Crystal, Symmetry, Case, Theory, Remark, Result, lab value
ZrCd₂, #139, "ε_biax = +3% in the (001) plane, all other strains zero", revTPSS, -, calculated bandgap 0.00 eV, -
Hf₃Nb₂N₅, #166, under uniaxial strain of +1% in the [1-100] direction, DFT (r2SCAN), -, volume 11.2 Å^3/atom, -
anti-Ruddlesden-Popper Ba₄Sb₂O, #139, -, DFT (PBEsol), -, unit-cell edge length a 5.252 Å; length of lattice vector c 18.10 Å; density 5.381 g/cc; average nearest-neighbor distance ⟨dNN⟩ 3.000 Å, "a = 5.116, c = 17.946 Å (diffraction)"
AlBN2, P3m1, -, DFT (PBE), -, bulk elastic modulus 242 GPa, -
Hf₃SnO₈, #65, -, DFT (r2SCAN), without LO-TO splitting, highest Γ-point phonon frequency 700 cm⁻¹, -
In₃Al₂GaSe₄Te₂, -, atomically thin sheet, DFT (PBEsol), -, average electron effective mass 0.21 m_0, -
FePtNi₂, #51, -1.5% equibiaxial strain in (100), EAM (force field), -, E_strained − E_unstrained 4.533 meV atom⁻¹; half-trace of the in-plane stress tensor (compression negative) -4.224 GPa, -
TaVS₅, #107, -, SevenNet-l3i5 (machine-learned potential), -, lowest zone-centre optic mode frequency (negative when imaginary) -152.7 cm⁻¹, -
lanthanum yttrium oxide, #156, -, DFT (PBE), -, volume 15.3 Å^3/atom, -
ordered ZnS₀.₅Se₀.₅, #115, -1.5% equibiaxial strain in (100), PET-MAD-S 1.6 (machine-learned potential), -, volume 20.7 Å^3/atom, -
Nb₃CN₂, #12, -2.25% equibiaxial strain in (001), DFT (PBE), -, volume 10.8 Å^3/atom, -
BaPbTi₂O₆, #107, +1.6% equibiaxial strain in (001), DFT (PBEsol), -, unit-cell edge length a 5.642 Å; length of lattice vector c 8.033 Å; density 6.965 g/cc; average nearest-neighbor distance ⟨dNN⟩ 2.058 Å; shortest center-to-vertex distance in the Ba coordination polyhedron 2.760 Å; longest Ba–neighbour distance in the first coordination sphere 2.907 Å, -
Mg₄HfSiO₈, #12, -, DFT (PBE), -, average electron effective mass 0.42 m_0, -
hexagonal chromium disilicide, -, -, PW91, -, C33 389.6 GPa; C44 143.8 GPa; VRH Poisson's ratio 0.182; isotropic aggregate VP 8.768 km/s; polycrystalline transverse sound velocity 5.465 km/s; θD^el 782.7 K, "C33 385.2 GPa (single crystal), C44 149.1 GPa (single crystal), Poisson's ratio 0.18, Debye temperature 793 K (single crystal, from elastic constants, from the single-crystal elastic constants of Nakamura)"
Ba2PbAs2, Cmc21, on the lattice of Ba2CdAs2, DFT (PBEsol), -, density of states at the Fermi level 0.158 states/eV per atom, -
ordered Cd₀.₂₅Zn₀.₇₅Te, #8, -1.5% equibiaxial strain in (001), PET-OMat-S (machine-learned potential), -, E_strained − E_unstrained 2.794 meV atom⁻¹; half-trace of the in-plane stress tensor (compression negative) -0.970 GPa, -